First-principles data

We ran r²SCAN+rVV10 on a W dopant on a Si site (WSi) in monoclinic indium disilicate (space group C2/m) (1 in 6) (remark: doubtful: the result may have an error that comes from the set-up or the analysis) and found that its maximum spin magnetic moment on a single atom is 0.792 μ_B.

We ran DFT-r2SCAN on a neutral C-on-Cl antisite defect (CCl) (site 1 of 3) in tetragonal C1 Cl6 Se1 Sr6 (space group P4/mmm) (28-atom cell) (remark: doubtful) and found that its maximum spin magnetic moment on a single atom is 0.768 μ_B.

When a monoclinic As2 Ba1 Mn1 O8(100) slab (space group C2/m) (8.1 Å film) is calculated with DFT-r2SCAN (remark: not the ground state), the maximum spin magnetic moment on a single atom is 2.231 μ_B.

When cubic Al1 Co1 Mn2 (space group F-43m) is calculated with MS1, the maximum spin magnetic moment on a single atom is 3.559 μ_B.

We ran DFT-PBEsol on LaCrP2O8 (space group P-3) and found that its maximum spin magnetic moment on a single atom is 2.481 μ_B.

When a tetragonal uranium oxysulfide(100) slab (space group P4/nmm) (3.7 Å film) is calculated with DFT-r2SCAN, the maximum spin magnetic moment on a single atom is 2.044 μ_B.

We ran DFT-r2SCAN on a neutral In vacancy (VIn) (next to 4 P) in tetragonal As1 In4 P3 (space group P-4m2) (32-atom cell) and found that its maximum spin magnetic moment on a single atom is 0.168 μ_B.

We ran DFT-r2SCAN on the (100) surface of HfVO4 (space group C2/m) (18.1 Å film) and found that its maximum spin magnetic moment on a single atom is 0.798 μ_B.

When monoclinic Ca2 Ir1 Ni1 O6 (space group C2/m) is calculated with DFT-r2SCAN, the maximum spin magnetic moment on a single atom is 1.772 μ_B.

When the (001) surface of FrVTe2 (space group C2/c) (11.3 Å film) is calculated with HISS, the maximum spin magnetic moment on a single atom is 2.282 μ_B.

We ran DFT-r2SCAN on the (100) surface of CsVS3 (space group P-1) (10.3 Å film) and found that its maximum spin magnetic moment on a single atom is 1.248 μ_B.

We ran DFT-r2SCAN on a tetragonal Co1 Fe1 Sb2 Ti2(110) slab (space group I-42d) (8.3 Å film) (remark: doubtful) and found that its maximum spin magnetic moment on a single atom is 2.366 μ_B.

When triclinic Ag3 Cl16 Cr3 Rb6 Se2 (space group P1) (middle pair) is calculated with HISS, the maximum spin magnetic moment on a single atom is 2.999 μ_B.

When the (110) surface of VSnO4 (space group I41md) (13.9 Å film) is calculated with DFT-HSE06, the maximum spin magnetic moment on a single atom is 0.935 μ_B.

When rhombohedral Bi1 Ca1 Fe2 O6 (space group R3) is calculated with DFT-HSE06, the maximum spin magnetic moment on a single atom is 3.935 μ_B.

When an orthorhombic Co2 Rb2 Rh1 S4(110) slab (space group Fmmm) (7.4 Å film) is calculated with DFT (LDA), the maximum spin magnetic moment on a single atom is 1.764 μ_B.

We ran DFT-r2SCAN on a tetragonal Cr1 Cs4 Te4(110) slab (space group I-42m) (21.2 Å film) and found that its maximum spin magnetic moment on a single atom is 2.771 μ_B.

When a neutral H vacancy (VH) in hexagonal Ba1 H1 I1 S1 (space group P6_3mc) (32-atom cell) is calculated with DFT-HSE06 (remark: doubtful: differences from other cells or methods may come from unequal k-meshes, smearings or other settings), the maximum spin magnetic moment on a single atom is 0.811 μ_B.

We ran DFT-PBEsol on a Ti dopant on a Cu site (TiCu) (site 1 of 2) in orthorhombic Ba1 Cu3 O4 (space group Cmmm) (1 in 12) (remark: doubtful) and found that its maximum spin magnetic moment on a single atom is 0.460 μ_B.

When a hexagonal TbH3O3(0001) slab (8.8 Å film) is calculated with DFT-HSE06, the maximum spin magnetic moment on a single atom is 5.894 μ_B.

We ran DFT-HSE06 on monoclinic Cr5 S8 (space group C2/m) (remark: not the ground state) and found that its maximum spin magnetic moment on a single atom is 2.813 μ_B.

When a slab cut parallel to the (010) plane of chromia (about 8 Å thick, with Al for the outermost Cr) is calculated with DFT-r2SCAN, the maximum spin magnetic moment on a single atom is 2.849 μ_B.

We ran DFT-HSE06 on Mn substituting for Ti in Ti3Sn (space group Pm-3m) (1 in 24) and found that its maximum spin magnetic moment on a single atom is 4.396 μ_B.

When Cu2 Ge1 Mn1 S4 (Pmn21) is measured, the ordered moment is 4.3 μB (for Mn, neutron diffraction). When tetragonal Cu2 Ge1 Mn1 S4 (space group I-42m) is calculated with AM05, the maximum spin magnetic moment on a single atom is 4.280 μ_B.